First-principles data

Calculations on ZrNbCN [Pmma, orthorhombic] (+1% isotropic strain within the (001) plane) with TM yield a V/N of 11.7 Å³ per atom.
With DFT (r2SCAN), we obtain for InGa₂BP₄ [P4̄m2, tetragonal] a V/N of 19.1 Å³ per atom.
With SevenNet-0 (machine-learned potential), we obtain for Sr₅Pd [P4/mmm, tetragonal] a V/N of 43.8 Å³ per atom.
With DFT-PBEsol, we obtain for SrNiZnSi [R3m] a V/N of 19.5 Å³ per atom.
Calculations on ZrNb₂Mn [P4/mmm, tetragonal] with DFT (r2SCAN) yield a V/N of 17.3 Å³ per atom.
With GFN1-xTB (tight binding), we obtain for titanium trisulphide [Cmcm, orthorhombic] (remark: doubtful: it relaxed to a cell whose proportions differ from the given one's by over 8%) a V/N of 16.2 Å³ per atom. Experimentally, TiS3 (P21/m) has a volume of 18.12 Å³/atom (293 K, diffraction).
With rVV10, we obtain for Ga₅B₃N₇Sb [P3m1, trigonal] a V/N of 11.5 Å³ per atom.
With PET-OMat-S (machine-learned potential), we obtain for cupric chromate [Cmcm, orthorhombic] (uniaxial [100] strain of -0.8%) a V/N of 12.2 Å³ per atom.
With rigid-ion Morse (force field), we obtain for strontium metasilicate [Pm3̄m, cubic] a V/N of 10.5 Å³ per atom. In the lab, SrSiO3 (C2/c) shows a volume of 14.92 Å³/atom (293 K, diffraction).
Calculations on IrMn [P4/mmm, tetragonal] with rMS-RPBEl yield a V/N of 13.1 Å³ per atom. Experimentally, it has a volume of 13.53 Å³/atom (diffraction).
With MEAM (force field), we obtain for TiCo7 [Fm-3m] (-1.5% biaxial strain in the (001) plane) a V/N of 11.4 Å³ per atom.
With SevenNet-l3i5 (machine-learned potential), we obtain for Ti3Ir2NiGa2Si [Amm2] a V/N of 14.4 Å³ per atom.
Calculations on MgCo₄Ga₃ [R3̄m, rhombohedral] with DFT (r2SCAN) yield a V/N of 11.8 Å³ per atom.
Calculations on dimanganese nitride [Pbcn, orthorhombic] (AFM stacking of FM (100) layers) with DFT-PBEsol yield a V/N of 8.8 Å³ per atom.
With CHGNet 0.3.0+D3(BJ) (machine-learned potential), we obtain for laitakarite (Bi₄Se₃) (-1% isotropic strain within the (101̄0) plane) a V/N of 30.1 Å³ per atom. When unstrained Bi4Se3 (R-3m) is measured, the volume is 30.08 Å³/atom (diffraction).
Calculations on C₆FI₂N₃O₆ [C2, monoclinic] (uniaxial [001] strain of +1%) with rVV10 yield a V/N of 15.9 Å³ per atom.